Calculated properties

compound	symmetry	theory	result	experiment
Ti5Si3	P63/mcm	revTPSS	lattice parameter along the a axis 7.418 angstrom; unit-cell parameter c 5.077 angstrom	a = 7.465, c = 5.162 Å (Mn5Si3 type)
orthorhombic Cl4Cs2Hg	Pnma	r2SCAN+rVV10	lattice parameter along the a axis 9.870 angstrom; cell length b 7.431 angstrom; unit-cell parameter c 13.136 angstrom	a = 9.814, b = 7.602, c = 13.42 Å (295 K, diffraction, on the paper's own axes)
Na2O4S-V	-	r2SCAN+D4	lattice parameter along the a axis 5.832 angstrom; cell length b 9.674 angstrom; unit-cell parameter c 12.228 angstrom	a = 5.868, b = 9.829, c = 12.302 Å (diffraction, on the paper's own axes)
rhombohedral Ni3O6Te	R3	BLYP	lattice parameter along the a axis 5.210 angstrom; unit-cell parameter c 14.149 angstrom	a = 5.103, c = 13.755 Å (diffraction)